DFT results

Calculations on NiCu5Al2 (space group R-3m) (-3% biaxial strain in the (11-20) plane) with LDA yield an electronic density of states near the Fermi level (within about 0.2 eV) of 0.303 states/eV per atom.

Calculations on hcp Gd (space group P63/mmc) with PBEsol (remark: doubtful) yield an electronic density of states near the Fermi level (within about 0.2 eV) of 1.754 states/eV per atom and a spin polarization around the Fermi energy of -30.20 %.

With PBEsol, we obtain for ordered Co2Hf0.5Zr0.5Ge2 (space group Cmmm) a volume per atom of 14 Å³/atom.

Calculations on Ca2In (space group Pnma) (+2% isotropic strain within the (001) plane) with PBE+D3(BJ) yield a calculated E_g of 0.0 eV.

Calculations on an isolated sheet of ordered MoS1.5Se0.5 (biaxially strained in plane by -1%) with PBEsol yield a strain-induced change in total energy of 3.346 meV atom⁻¹ and an avg. in-plane σ_2D (tension > 0) of -1.728 N/m.

With vdW-DF-cx, we obtain for AsLu4PSe3 (space group P-6m2) (remark: doubtful: it includes the strain energy of another functional's geometry) an enthalpy of formation of -1.3 eV atom⁻¹.

Calculations on I6PbSnTl2 (space group P4/mmm) (fixed Cs2SnPbI6 cell) with PBEsol yield a mean NN distance of 3.340 Å and a mean distance between the thallium site and the 12 closest atoms of 4.384 Å.

With PBE, we obtain for HgTe (space group F-43m) a volume per atom of 37 Å³/atom. In experiments on HgTe (F-43m), the volume is 33.85 Å³/atom (diffraction).

With PBE0@PBE, we obtain for AuC2N2Rb (space group R-3) a calculated E_g of 5.1 eV.

With LDA, we obtain for ordered PbSe0.2Te0.8 (space group R-3m) a calculated E_g of 0.4 eV.

Calculations on ordered Hf0.5Zr0.5S2 (space group C2/m) (+0.5% isotropic strain within the (100) plane) with PBE+D3(BJ) yield a longest Hf–neighbour distance in the first coordination sphere of 2.542 Å and a lattice strain perpendicular to the (100) planes of -0.198 %.

With LDA, we obtain for Cd2F6Hg (space group Immm) (+2% biaxial (100) strain at constant perpendicular cell length) (remark: doubtful) a directional harmonic mean hole mass ⟨1/m_h*⟩⁻¹ of 5.428 m0 and a strain-induced change in total energy of 7.894 meV atom⁻¹.